Simulation summary

Rh2Pt3 intermetallic (R-3m) was studied in DFT-PBEsol, where its density of states within about 0.2 eV of the Fermi level equals 1.621 states/eV per atom. Hg3HfSe2Br6 (P21/c) was studied in PET-OMAD-S (machine-learned potential), where its volume equals 29.5 Å³ per atom. KAsNb2O6 (Amm2) (at 6 GPa) was studied in DFT-r2SCAN, where its volume equals 12.8 Å³ per atom. Within vdW-DF3-opt2, Ta2CrAg intermetallic (P4/mmm) is found to have a density of states within about 0.2 eV of the Fermi level of 0.899 states/eV per atom and a mean Fermi velocity of 2.837 10⁵ m/s. Within DFT-HSE06, Fe7Ni intermetallic (Pmmm) is found to have a density of states within about 0.2 eV of the Fermi level of 0.365 states/eV per atom, a spin polarisation near the Fermi level of -34.34 % and a largest spin moment on one atom of 3.215 μB. ZrPtSn2S8 (C2/m) was studied in PET-OMAD-S (machine-learned potential) (remark: without LO-TO splitting), where its top optical phonon equals 322 cm⁻¹. Within vdW-DF-C09, C10H6Cl2CuI4N2 (P-1) is found to have a largest spin moment on one atom of 0.460 μB. Within DFT-r2SCAN, Hf4Mo3 (C2/m) is found to have a density of 12.65 g/cm³, a mean distance to the nearest neighbour of 2.782 Å, a lattice constant a of 10.12 Å, a lattice constant b of 4.714 Å, a lattice constant c of 5.558 Å and a β of the conventional cell of 96.85 °. Ag2FeCuP2O8 (P-4) was studied in DFT-PBEsol (remark: doubtful), where its lattice constant c equals 6.083 Å. Within DFT-PBEsol, IrPtNi2Al4 (I4mm) is found to have an energy of formation of -0.79 eV per atom. Within MACE-MPA-0 (machine-learned potential), ScTaCoZn (P4mm) is found to have an energy of formation of -0.17 eV per atom. PdAgCuO4 (Imma) (+1% biaxial strain in the (001) plane, other dimensions held) was studied in DFT-r2SCAN, where its density of states within about 0.4 eV of the Fermi level equals 0.451 states/eV per atom, its energy relative to the unstrained cell equals 1.775 meV/atom and its mean in-plane stress, positive in tension equals 2.841 GPa. Within PET-OMat-S (machine-learned potential), Ni2CuSn intermetallic (P4/mmm) is found to have a volume of 13.3 Å³ per atom. Experimentally, Ni2CuSn (Fm-3m) has a volume of 13.05 Å³/atom (diffraction). Within RS-DDH, Mg2NiO4 (magnesium nickel oxide) (Cmmm) (on the lattice of Mg2PdO4) is found to have a theoretical band gap of 2.86 eV. CoIrPt2Cu2 intermetallic (C2/m) was studied in DFT (LDA), where its net moment equals 0.40 μB per atom. Within DFT-PBEsol, WCo4NiSi9 (tungsten cobalt nickel silicide) (R3m) is found to have a theoretical band gap of 0.00 eV. Within PET-OMAD-S (machine-learned potential), In5BAs4Sb2 (P3m1) is found to have a shear modulus (Hill average) of 17.10 GPa, a Young's modulus (Hill average) of 46.22 GPa, an elastic constant C11 of 68.58 GPa, an elastic constant C12 of 44.38 GPa, an elastic constant C13 of 34.68 GPa and an elastic constant C33 of 106.8 GPa. Within DFT-r2SCAN, Nb5Ge3 (I4/mcm) is found to have a lattice constant a of 6.686 Å, a lattice constant c of 12.03 Å, a density of 8.431 g/cm³, a mean distance to the nearest neighbour of 2.630 Å, a shortest distance from Ge to its first shell of neighbours of 2.540 Å and a longest distance from Ge to its first shell of neighbours of 3.007 Å. Experimentally, it has a = 10.146, c = 5.136 Å (W5Si3 type) and a density of 8.55 g/cm³ (W5Si3 type, X-ray density). Within DFT-PBEsol, Co2PtMn (Pmmm) is found to have a density of states within about 0.4 eV of the Fermi level of 1.437 states/eV per atom and a largest spin moment on one atom of 1.860 μB. YPd2Ge2 (yttrium palladium germanide) (P4/nmm) was studied in DFT-PBEsol, where its volume equals 17.9 Å³ per atom. Within BEEF-vdW, Ru4IrCo (P3m1) (-2.4% uniaxial strain along [11-20]) is found to have a volume of 13.4 Å³ per atom. In2Al3P5 (R3m) was studied in DFT-r2SCAN, where its lattice constant a equals 3.987 Å, its lattice constant c equals 48.99 Å, its density equals 3.437 g/cm³, its mean distance to the nearest neighbour equals 2.410 Å, its shortest distance from P to its first shell of neighbours equals 2.353 Å and its longest distance from P to its first shell of neighbours equals 2.558 Å. Y3GaO6 (yttrium gallium oxide) (Cmc2_1) (+1.6% uniaxial strain along [100]) was studied in DFT-PBEsol (remark: doubtful), where its hole mass (harmonic mean over directions) equals 1.808 m_e. Within DFT-HSE06, CdZn4S2Te3 (Cm) is found to have a theoretical band gap of 1.87 eV. Within PBEsol+DMFT, LuCoF5 (lutetium cobalt fluoride) (C2/c) is found to have a largest lasting moment of a d shell in the paramagnet of 2.924 μB and a largest instantaneous moment of a d shell of 2.937 μB. Within DFT-r2SCAN, wurtz-stannite AgCd2GaS4 is found to have a longest distance from Ag to its first shell of neighbours of 2.577 Å. Tl2SnCl6 (Fm-3m) was studied in DFT-r2SCAN, where its energy of formation equals -1.23 eV per atom. anti-CdCl2-type Cs2O (R-3m) (-1.5% biaxial strain in the (0001) plane) was studied in DFT-PBEsol, where its volume equals 33.4 Å³ per atom. As measured, unstrained Cs2O (R-3m) has a volume of 33.10 Å³/atom (diffraction). Cu3AgSn5 intermetallic (I-4m2) was studied in vdW-DF2 (remark: doubtful: it includes the strain energy of another functional's geometry), where its energy of formation equals 0.21 eV per atom. Ba2PbTe3 (barium lead telluride) (P-3m1) was studied in DFT (LDA), where its mean electron mass equals 0.24 electron masses. IrRuO3 (iridium ruthenium oxide) (Pm-3m) was studied in DFT-r2SCAN (remark: doubtful), where its extinction coefficient at 193 nm equals 1.597. Ti3Nb3Ge2Si (P-62m) was studied in rSCAN, where its volume equals 16.3 Å³ per atom.